Formula; Space group; Case; Functional; Remark; Atomic volume [Å3/atom]; experiment
SrHg4As2; R-3m, no. 166; -0.8% uniaxial strain along [11-20]; PET-OMAD-S (machine-learned potential); -; 24.2; -
C52H32N6; P-1; -; vdW-DF3-opt1; doubtful: the cell isn't fully relaxed; 9.8; volume 10.63 Å³/atom (295 K, diffraction)